Task: estimate the PET-OMat-S+D3(BJ) (machine-learned potential) result for In4BNP4 (R3m) (-1.2% uniaxial strain parallel to [0001]).
Answer: mean atomic volume 20 A^3/atom

Task: estimate the optB88-vdW result for CdTeSe2 (C2/m).
Answer: mean atomic volume 28 A^3/atom

Q: What does DFT-PBEsol give for InGa3N4 (R3m) (+4.5% shear strain between [0001] and [1-100])?
A: The conduction-band effective mass is 0.09 m_0.

Q: What does DFT-r2SCAN give for Fe2ReSi3 (Cmmm) (remark: doubtful)?
A: The lowest q = 0 optical phonon frequency ν_opt (minus sign if imaginary) is 155.0 cm⁻¹.

Task: estimate the DFT-r2SCAN result for Hf3Y4 (I4/mmm).
Answer: cell parameter a 3.284 Å, cell parameter along the c axis 36.12 Å, crystallographic density D_x 7.597 g/cm^3, average nearest-neighbor distance 3.228 Å, shortest Hf nearest-neighbour distance 3.088 Å and first-shell Hf bond distance (max.) 3.471 Å

Task: estimate the vdW-DF result for ScGaIn4As6 (Pmm2).
Answer: conduction-band effective mass 0.07 m_0

Q: What does MS2 give for KInSe2 (I-42d) (remark: doubtful: it includes the strain energy of another functional's geometry)?
A: The enthalpy of formation is -0.9 eV per atom.

Q: What does PET-OMat-S (machine-learned potential) give for MgGeS2 (P4/mmm)?
A: The bulk modulus B is 68 GPa.

Task: estimate the Tersoff (force field) result for 87R-SiC (-1.2% (11-20) biaxial strain).
Answer: mean atomic volume 10 A^3/atom
Measurements on unstrained SiC (R3m) find a volume of 10.36 Å³/atom (diffraction).

Q: What does DFT-PBEsol give for Hg2SnMg2S5 (R3m) (at a pressure of 8 GPa)?
A: The mean atomic volume is 18 A^3/atom.

Task: estimate the SevenNet-l3i5 (machine-learned potential) result for PbAl2SrO6 (R32).
Answer: mean atomic volume 11 A^3/atom

Task: estimate the DFT-PBEsol result for GeS2 (P21/c).
Answer: mean atomic volume 24 A^3/atom
In the lab, GeS2 (I-42d) shows a volume of 22.88 Å³/atom (diffraction).

Q: What does optPBE-vdW give for SnRb2H5F (I4mm)?
A: The mean atomic volume is 18 A^3/atom.

Task: estimate the DFT (LDA) result for ZrCa2O4 (I4/mmm).
Answer: theoretical energy band gap 3.0 eV

Q: What does PBEsol+DMFT give for CoTa5 (P4/mmm)?
A: The largest long-lived d-shell local moment in the paramagnetic state is 0.311 μ_B, the largest instantaneous d-shell magnetic moment is 1.520 μ_B and the quasiparticle mass renormalization is 1.119.

Q: What does DFT (LDA) give for γ-MoC (P-6m2) (-1% uniaxial strain parallel to [1-100])?
A: The mean atomic volume is 10 A^3/atom.

Task: estimate the DFT-HSE06 result for FrCsMnF5 (Pmmm).
Answer: m_h* (harmonic average over directions) 2.640 m_0, arithmetic mean of the Voigt and Reuss shear moduli 11.02 GPa, Hill Young's modulus E_H 28.05 GPa, maximum atom-resolved spin moment 3.465 μ_B, VRH Poisson's ratio 0.273 and aggregate compressional wave velocity V_P 2.779 km/s

Task: estimate the BEEF-vdW result for CaGe4O4 (I41/amd) (remark: doubtful: it relaxed to a cell whose proportions differ from the given one's by over 8%).
Answer: DOS near E_F (about ±0.4 eV) 0.434 states/eV per atom

Q: What does vdW-DF-cx give for ZnTiLa2As2O2 (P-4m2) (using the La2TiZnSb2O2 cell parameters)?
A: The DOS near E_F (about ±0.2 eV) is 0.625 states/eV per atom.

Task: estimate the r2SCAN+rVV10 result for Zr3S2Se2Te2 (P3m1).
Answer: DOS near E_F (about ±0.2 eV) 0.182 states/eV per atom

Task: estimate the r2SCAN+rVV10 result for C3H9ClSi (P21/m) (biaxially strained by +3% in the (100) plane, cell otherwise fixed).
Answer: theoretical energy band gap 6.2 eV

Q: What does rVV10 give for Zr2Al3 (Fdd2) (-1% biaxial strain in the (001) plane)?
A: The mean atomic volume is 18 A^3/atom.

Q: What does G0W0+BSE give for Cs2MoF5 (P4/mmm)?
A: The ground-state direct-exciton binding energy is 4.169 eV and the lowest dipole-allowed exciton energy is 3.771 eV.

Q: What does MACE-MPA-0 (machine-learned potential) give for AlRuCo (I4mm)?
A: The enthalpy of formation is -0.3 eV per atom.

Q: What does DFT-PBEsol give for PtRh5Fe2 (I4/mmm) (+1.5% (001) biaxial strain)?
A: The mean atomic volume is 14 A^3/atom.

Task: estimate the PBEsol+DMFT result for RuIrMnTi (P42/mmc).
Answer: largest long-lived d-shell local moment in the paramagnetic state 3.530 μ_B and largest instantaneous d-shell magnetic moment 3.709 μ_B

Q: What does optB86b-vdW give for NpGa3 (P4/mmm) (+0.75% uniaxial strain along [110]) (remark: not the ground state)?
A: The DOS near E_F (about ±0.4 eV) is 1.661 states/eV per atom and the maximum atom-resolved spin moment is 3.473 μ_B.
When unstrained NpGa3 (Pm-3m) is measured, the ordered moment is 1.56 μB (polycrystal, for Np, 237Np Mössbauer hyperfine field).

Task: estimate the DFT-r2SCAN result for FePbIn2Cl6 (R-3).
Answer: maximum atom-resolved spin moment 3.457 μ_B

Task: estimate the PET-OMat-S (machine-learned potential) result for HfKCl3 (P63/mmc).
Answer: lowest q = 0 optical phonon frequency ν_opt (minus sign if imaginary) -34.56 cm⁻¹

Task: estimate the HSE06@PBE result for BeSiN2 (Pca21).
Answer: theoretical smallest valence-to-conduction band gap at the same k-point 6.138 eV

Task: estimate the vdW-DF-cx result for Cu3NO3Se (R3c).
Answer: m_h* (harmonic average over directions) 2.511 m_0

Task: estimate the DFT-r2SCAN result for Pb3SnIn2Fe6 (Imm2) (at a pressure of 9 GPa) (remark: not the ground state).
Answer: cell parameter a 5.243 Å, lattice constant b 8.918 Å, cell parameter along the c axis 9.088 Å, crystallographic density D_x 10.20 g/cm^3 and average nearest-neighbor distance 2.622 Å